Calculated properties

PET-OMAD-S (machine-learned potential) predicts that ZrMoO4 (P21) (+1.5% uniaxial strain along [001]) has a V/N of 10.9 Å³ per atom.

SevenNet-0+D3(BJ) (machine-learned potential) gives Al3As2Sb (P3m1) (+0.5% biaxial strain in the (0001) plane) a V/N of 24.9 Å³ per atom.

DFT-PBEsol predicts that CrCo2Al (Fm-3m) has a V/N of 11.2 Å³ per atom.

DFT-PBE predicts that SnBiSbS4 (I-4m2) has a V/N of 25.9 Å³ per atom.

DFT-PBEsol gives tetragonal BaNi2As2 (I4/mmm) (+0.75% biaxial strain in the (001) plane) a V/N of 19.5 Å³ per atom.

DFT-PBE gives ZrTiGe2 (Pmma) (+2% biaxial strain in the (001) plane) a V/N of 18.0 Å³ per atom.

DFT (r2SCAN) predicts that Ta6NbC7 (Immm) (+0.5% biaxial strain in the (001) plane) has a V/N of 11.2 Å³ per atom.

PBE+D3(BJ) gives Hf2SSe3 (P-3m1) (-2% biaxial strain in the (0001) plane) a V/N of 22.8 Å³ per atom.

DFT-PBE gives Mn2PdCdSb2 (Pm) (remark: doubtful: the cells may differ in a second way, such as a distortion that only some of them made, so their differences needn't come from the stated change) a V/N of 21.5 Å³ per atom.

DFT-PBEsol predicts that Sr6CN2Te (P4/mmm) has a V/N of 25.3 Å³ per atom.

DFT (r2SCAN) gives ordered InP0.6As0.4 (R3m) a V/N of 26.8 Å³ per atom.

Experiment gives InP (F-43m) a volume of 25.27 Å³/atom (diffraction). GFN1-xTB (tight binding) predicts that InP has a V/N of 26.7 Å³ per atom.

DFT-PBEsol gives CrNbCSi (R3m) a V/N of 12.2 Å³ per atom.

In experiments on unstrained SiO2 (C2/c), the volume is 17.22 Å³/atom (diffraction). DFT-PBE gives SiO2 (C2/c) (-0.8% biaxial strain in the (010) plane) a V/N of 15.2 Å³ per atom.

DFT-PBEsol gives In7P6As (Cm) a V/N of 25.8 Å³ per atom.

RPBE gives SrNi2As2 (I4/mmm) (+2% biaxial strain in the (001) plane) a V/N of 19.5 Å³ per atom.

When ScN (Fm-3m) is measured, the volume is 11.39 Å³/atom (diffraction). DFT-PBE predicts that zinc-blende ScN (F-43m) has a V/N of 14.6 Å³ per atom.

DFT-PBEsol gives CsNaNiF4 (I4mm) a V/N of 16.9 Å³ per atom.

DFT-PBEsol gives Sc4In3YN8 (Pm) a V/N of 12.1 Å³ per atom.

WC gives Ti2MoN3 (P-3m1) (at 1.5 GPa) a V/N of 9.5 Å³ per atom.

DFT-PBEsol predicts that InLi3Se2 (Cmme) has a V/N of 29.4 Å³ per atom.

DFT (LDA) predicts that MgHgZnS3 (P3m1) has a V/N of 21.6 Å³ per atom.

EAM (force field) gives AgCuAl2 (P-6m2) (remark: doubtful: it relaxed to a cell whose proportions differ from the given one's by over 8%) a V/N of 15.6 Å³ per atom.

revPBE+D3(BJ) gives Ba2AgSb (Fm-3m) a V/N of 34.1 Å³ per atom.